Compound	Symmetry	System	Method	Calculated VBM–CBM gap [eV]	measured
GeMg₆O₈	Fm3̄m	-1.5% (001) biaxial strain	r²SCAN0	7.49	-
AsBiCa₂K₂	P4mm	-	DSH	1.97	-
Br₆Cs₂LiRh	P3̄m1	-	r2SCAN meta-GGA	1.80	-
Mg₂YZn₃	P4/mmm	-	HSE06 hybrid DFT	0.00	-
GaRuTi	Imma	fixed ScRuGa cell	DFT-LDA	0.00	-
clausthalite (PbSe)	-	+3.6% [001]/[110] shear strain	MN12-SX	0.88	unstrained PbSe (Fm-3m): band gap 0.26 eV (295 K, optical absorption edge)
trigonal F₆Li₂Zr	-	-	GW (G0W0 from r²SCAN)	11.09	-
In₂S₃Sb₂Se₃	R3m	-	vdW-DF-cx	0.91	-
SrAgSi3	I4mm	on the lattice of SrAgGe3	HSE06 hybrid DFT	0.00	-
SiGe2	Pnnm	-	r²SCAN+rVV10	0.00	-
Hf2Sn	P63/mmc	-	r²SCAN+SOC	0.00	-
F₂O₃Sr₂Zr	P4/nmm	-	HISS	5.96	-
Sc3S4	I4/mmm	+1.6% biaxial strain in the (100) plane, other dimensions held	HSE06 hybrid DFT	0.00	-
BiKO₂	C2/c	+2% (010) biaxial strain	GLLB-SC	3.54	-
Ag₂CdPbS₄	I4̄2m	-	B1WC	0.34	-
C₂Hf₂Zr	Immm	-	HISS	0.00	-
AlAs₃Ga₃P	R3m	-2.4% (112̄0) biaxial strain	DD-r²SCANH	1.78	-
Al₂CaS₄	P4̄2m	-	HSE12	3.97	Al2CaS4 (Fddd): band gap 4.83 eV (single crystal, 13 K, optical absorption)
Cu₂GaS₄Sc	I4̄	-	WC	1.33	-
Mo₃Nb₂Ti	Cmm2	+3.6% (100) biaxial strain	TPSS	0.00	-
antifluorite AsRh₂	-	-	WC	0.00	-
BC₂GaK₂	C2/m	-	r²SCAN+D3(BJ)	0.00	-
GeSi₃Sn₂	I4̄m2	+2% (001) biaxial strain	B3LYP	0.88	-
NbV2CN2	Amm2	on the lattice of NbMo2CN2	HSE06 hybrid DFT	0.00	-